Calculated properties

LaPtAl3 (I4mm) | r2SCAN | elastic shear modulus: 49 GPa | Young's modulus E: 126 GPa
Re₂WC₂ (P6₃/mmc, No. 194) | Meep, on r²SCAN | wire-grid polarizer extinction ratio at 365 nm: 52.5 dB | WGP transmittance at 365 nm: 56 %
VCuLi₂S₄ (P4̄2m, No. 111) | r2SCAN | magnetic moment per atom: 0.00 Bohr magnetons per atom
SnSeS (R3m, No. 160) | HSE06+D3 | enthalpy of formation: -0.46 eV atom⁻¹
orthorhombic cobalt ditelluride | r2SCAN | calculated band gap E_g: 0.00 eV; vs observed: band gap 0 eV (a metal, no gap)
majindeite (Mo₃Mg₂O₈) | HSE06 | calculated band gap E_g: 3.04 eV
ZrScTe₆ (Pm, No. 6) | r²SCAN+D4 | bulk modulus K: 26 GPa
ordered Sn₀.₅Ge₀.₅ (F4̄3m, No. 216) | r2SCAN | V/N: 28.8 Å^3/atom
MoV₅Ge₂ (Amm2, No. 38) | r2SCAN | largest site-resolved magnetic moment: 0.91 Bohr magnetons | μ_0M: 0.28 T | Fermi-level spin polarization magnitude: 43 %
MoTiGdO₆ (P2₁/c, No. 14) | r²SCAN+U | V/N: 11.8 Å^3/atom
YW2Si2C (P4/mmm), (001) surface | r2SCAN | γ_surf: 1.57 J/m^2
ZnPrRbS₃ (Pnma, No. 62) | r²SCAN+rVV10 | ρ_calc: 4.30 g/cm^3 | signed distance to the hull of all other phases (positive above): 23 meV per atom
Rb6O (Cmmm) | optB86b-vdW | enthalpy of formation: -0.46 eV atom⁻¹
BeAg₂SiS₄ (I4̄, No. 82) | HSE06 | enthalpy of formation: -0.66 eV atom⁻¹
Cu₂Mg₁₁Sb₈ (P1̄, No. 2) | r2SCAN | enthalpy of formation: -0.40 eV atom⁻¹
Sn₂NiFeTi₂(101) slab (P4̄m2, No. 115) | r2SCAN | γ_surf: 1.70 J/m^2